First-principles data

Q: What does LDA give for VRuO₄ (space group P2₁/c, no. 14)?
A: The lowest optical phonon at the zone centre (negative if imaginary) is -247.3 cm⁻¹.

Task: estimate the HSE06@PBE result for the (100) facet of SrCa₂F₆ (space group I4/mmm, no. 139) (5.9 Å thick film).
Answer: theoretical smallest direct gap 7.272 eV

Q: What does r²SCAN give for InH₃O₃ (space group P6₃/m, no. 176) (remark: doubtful: it includes the strain energy of another functional's geometry)?
A: The formation energy is -1.25 eV/atom.
As measured, InH3O3 (Im-3) has a formation enthalpy of -895 kJ/mol, or -1.33 eV/atom (298 K).

Task: estimate the PW91 result for the (11-20) surface of Cd5SSe2Te2 (space group R3m) (4.5 Å film) (remark: doubtful: it includes the strain energy of another functional's geometry).
Answer: surface energy 0.22 J/m2

Task: estimate the PBEsol result for AgCu₇PbN₃ (space group Cm, no. 8) (two widely spaced dopants) (remark: doubtful: the cells may differ in a second way, such as a distortion that only some of them made, so their differences needn't come from the stated change).
Answer: interaction energy of the pair (negative for attraction) -0.643 eV

Q: What does PBE+D3(BJ) give for β-InSe (space group P63/mmc)?
A: The theoretical smallest direct gap is 0.315 eV.
Experimentally, it has a band gap of 1.28 eV.

Q: What does PBE give for HfC (space group P63mc) (remark: doubtful: it includes the strain energy of another functional's geometry)?
A: The formation energy is -0.40 eV/atom.
When HfC (Fm-3m) is measured, the formation enthalpy is -54.2 kcal/mol, or -1.18 eV/atom (298 K).

Q: What does r²SCAN give for AlBSb₂ (space group R3m, no. 160)?
A: The volume is 23.8 Å³/atom.

Q: What does PBEsol give for the (100) facet of PtNiGeSi (space group Pmn2₁, no. 31) (5.3 Å thick film)?
A: The mean distance to the nearest neighbour is 2.322 Å, the distance between the film's outermost nuclei is 3.533 Å and the shortest distance between two atoms is 2.271 Å.

Q: What does LDA give for a neutral Se interstitial in CuRh2Se4 (space group I41/amd) (28-atom cell)?
A: The density of states within about 0.4 eV of the Fermi level is 0.420 states/eV per atom.

Task: estimate the PBE+D3 result for rocksalt silver chloride (remark: doubtful: it includes the strain energy of another functional's geometry).
Answer: formation energy -0.50 eV/atom
In the lab, AgCl (Fm-3m) shows a formation enthalpy of -127.1 kJ/mol, or -0.6587 eV/atom (chlorargyrite, 298.15 K).

Task: estimate the PET-OMat-S (machine-learned potential) result for the neutral silicon vacancy (VSi) in LiNbO3-type magnesium metasilicate (40-atom host supercell, chemical potentials taken from the elemental phases).
Answer: formation energy 12.23 eV

Task: estimate the r²SCAN+D3(BJ) result for substitutional silicon (SiSe) in selenium (Se) (space group P3₁21, no. 152) (1 out of 27).
Answer: theoretical widest gap near the Fermi level 0.236 eV and theoretical gap between filled and empty levels 0.000 eV
In the lab, undoped Se (P3121) shows a band gap of 1.8 eV (298 K).

Task: estimate the LDA result for a sheet of MoSeTe (space group P3m1) (1 layer).
Answer: cleavage energy 0.26 J/m2

Q: What does PBE give for the (112̄0) facet of ordered Hg₀.₅Zn₀.₅Se (space group R3m, no. 160) (8.5 Å thick film)?
A: The electron affinity is 4.53 eV.

Q: What does GFN1-xTB (tight binding) give for zincblende Si₀.₅Ge₀.₅?
A: The volume is 23.1 Å³/atom.